DFT results

Calculations on w-BN in P63mc with PBEsol+D3(BJ) (remark: without LO-TO splitting) yield a highest Γ-point phonon frequency of 1125 cm^-1. Experimentally, BN (hexagonal, AA' stacking, P63/mmc) has a highest zone-centre phonon of 1367 cm⁻¹ (infrared spectroscopy).
Calculations on orthorhombic Rb3AuBr2 in Immm with vdW-DF2 yield a hole effective mass (harmonic mean over directions) of 1.874 m_e.
Calculations on orthorhombic Sr2BeSb2 in Cmc21 with r²SCAN yield an average volume per atom of 32.1 Å^3/atom.
With PET-OMat-S (machine-learned potential), we obtain for SrS3 in P-421m (remark: without LO-TO splitting) a highest Γ-point phonon frequency of 448 cm^-1.
Calculations on Sc3C in R-3m with OFR2 yield a DOS within ~0.2 eV of EF of 1.295 states/eV per atom and an average electron speed at the Fermi level of 1.520 10⁵ m/s.
With PBEsol, we obtain for Y2Ga2AlAs5 in R3m an average volume per atom of 26.5 Å^3/atom.
With HSE06, we obtain for tetragonal SrSn4 in I4/mmm a ΔHf of -0.20 eV atom⁻¹.
Calculations on Sb4AlN5 in R3m with PBEsol (remark: doubtful: two programs disagree under PBEsol) yield a ΔHf of 0.29 eV atom⁻¹.
Calculations on monoclinic SrGa4O7 in C2/c (under uniaxial strain of -0.8% in the [001] direction) with MACE-MPA-0+D3(BJ) (machine-learned potential) yield an E_strain of 0.365 meV atom⁻¹ and a σ_uniaxial (tensile > 0) of -1.016 GPa.
With AM05, we obtain for cubic MnRuAuAl in F-43m (remark: without LO-TO splitting) a highest Γ-point phonon frequency of 284 cm^-1.
With r2SCAN+D4, we obtain for Mg2Zn3S4Se in I-4m2 a calculated Eg of 3.01 eV.
With optB88-vdW, we obtain for cubic IrPdCuGa in F-43m (at 5 GPa) a DOS within ~0.2 eV of EF of 0.358 states/eV per atom and an average electron speed at the Fermi level of 5.586 10⁵ m/s.
Calculations on tetragonal ordered MgTe0.5Se0.5 in P-4m2 with PET-OMAD-S (machine-learned potential) yield a transverse sound velocity vt of the polycrystalline aggregate of 1.746 km/s and an elastic-constant Debye temperature TD of 189.5 K.
Calculations on cubic ordered Si0.75Ge0.25 in Fm-3m with SCAN+rVV10 yield a calculated Eg of 0.00 eV.
Calculations on KAuI2 in C2/m with PBEsol yield an average volume per atom of 40.4 Å^3/atom.
With LDA, we obtain for Tl2Cu6Se3S in Cm (remark: doubtful: the cell and its end members may not have kept one structure) a ΔH_mix relative to TlCu3Se2 (C2/m) and TlCu3S2 (C2/m) of 4.118 meV atom⁻¹.
With r2SCANh, we obtain for rhombohedral CsNa2BiBr6 in R3 (+2.4% biaxial strain parallel to (0001)) a calculated minimum direct band gap of 4.582 eV.
Calculations on hexagonal Ti6PtTe2 in P-62m with PBEsol yield a calculated Eg of 0.00 eV.
Calculations on hexagonal ZrCuSn in P-6m2 with rSCAN yield a calculated Eg of 0.00 eV.
Calculations on Ag10PtAu in Fmmm (+3% biaxial strain in the (100) plane) with SOGGA yield a calculated Eg of 0.00 eV.
With SevenNet-l3i5 (machine-learned potential), we obtain for orthorhombic W3Ru in Immm (remark: without LO-TO splitting) a highest Γ-point phonon frequency of 209 cm^-1.
Calculations on orthorhombic LiLu2O3H in Immm with MACE-MPA-0 (machine-learned potential) yield a ΔHf of -2.67 eV atom⁻¹.
With PBEsol, we obtain for tetragonal YAgZnAl2 in I4mm (using the YCuZnAl2 cell parameters) a DOS within ~0.2 eV of EF of 0.395 states/eV per atom.
With LDA, we obtain for triclinic Ti2IrAl2 in P-1 a DOS within ~0.4 eV of EF of 0.769 states/eV per atom.